DFT results

| compound | symmetry | case | method | average volume per atom [Å³ per atom] | experimental value |
|---|---|---|---|---|---|
| Ga2AlBAs4 | P3m1 | ε_[1-100] = -4.5%, uniaxial | PET-OMAD-S (machine-learned potential) | 20.0 | - |
| W2Rh3Co3 | Amm2 | +3% uniaxial strain along [001] | DFT (PBEsol) | 12.8 | - |
| InGaAl2N4 | Pm | - | MACE-MPA-0 (machine-learned potential) | 12.2 | - |
| AlGaB2N4 | Amm2 | - | DFT (PBEsol) | 8.2 | - |
| In2Ga2N3As | P3m1 | at 2 GPa | GFN1-xTB (tight binding) | 15.9 | - |
| PtCoSi4 | P4/mmm | - | SevenNet-l3i5 (machine-learned potential) | 14.3 | - |
| HfSnS4 | P3m1 | (0001) biaxial strain, ε = -1% | PET-OMat-S+D3(BJ) (machine-learned potential) | 21.9 | - |
| alpha-ZrNBr | - | (001) biaxial strain, ε = -1.6% | MACE-MPA-0+D3(BJ) (machine-learned potential) | 20.8 | unstrained ZrNBr (Pmmn): volume 21.37 Å³/atom (diffraction) |
| Ag2AuSn | P3m1 | (0001) biaxial strain, ε = +1.5% | MACE-MPA-0 (machine-learned potential) | 20.6 | - |
| SrCaFe2O6 | P4/mmm | (100) biaxial strain, ε = +3% | SevenNet-l3i5 (machine-learned potential) | 12.1 | - |
| AuSn2 | Fm-3m | - | r2SCAN meta-GGA | 25.3 | AuSn2 (Pbca): volume 23.88 Å³/atom (diffraction) |
| cubic Rb3Bi | Fm-3m | ε_[111] = +0.75%, uniaxial | SCAN | 45.4 | - |